{"formula": "GaAl2PSb2", "sg": "P1, No. 1", "case": "Se-for-Sb substitution (Se_Sb) (site 2 of 4), site fraction 1/8", "xc": "HSE06", "remark": "doubtful: it includes the strain energy of another functional's geometry", "ΔE_sub [eV]": -0.16}
{"formula": "(110)-oriented NbRh4Al5 surface", "sg": "P4/mmm, No. 123", "case": "6.3 Å thin film", "xc": "HISS", "remark": "doubtful: the k-mesh, or the interpolation on it, may be too coarse", "E_vac − EF [eV]": 4.58}
{"formula": "HgAl2S4", "sg": "I-4, No. 82", "case": "Ge-for-Al substitution (Ge_Al) (site 2 of 2), site fraction 1/16", "xc": "PBEsol+D3(BJ)", "cell spin magnetic moment [μB]": 0.999, "largest local magnetic moment (spin contribution) [μB]": 0.185}
{"formula": "K2MgZrSe3S", "sg": "Pm, No. 6", "xc": "r2SCAN", "Debye temperature from elastic wave velocities [K]": 298.9}
{"formula": "SrCaAuSi3", "sg": "Fmmm, No. 69", "case": "neutral missing Ca atom (v_Ca), simulation box of 24 atoms", "xc": "MS-B86bl", "density of electronic states g(E) within roughly 0.4 eV on either side of the Fermi level [states/eV per atom]": 0.287}
{"formula": "zirconium silicon telluride (ZrSiTe)", "sg": "P4/nmm, No. 129", "xc": "LDA", "volume per atom [Å³/atom]": 20.4, "expt.": "volume 21.58 Å³/atom (diffraction)"}
{"formula": "HfTa3C2", "sg": "P-3m1, No. 164", "case": "Na-for-Hf substitution (Na_Hf), x_Na = 16.7%", "xc": "HSE06", "density of electronic states g(E) within roughly 0.4 eV on either side of the Fermi level [states/eV per atom]": 0.321}
{"formula": "(100)-oriented Cs2AgCuBr6 surface", "sg": "I4/mmm, No. 139", "case": "14.8 Å thin film", "xc": "r2SCAN", "calculated band-gap energy [eV]": 0.44}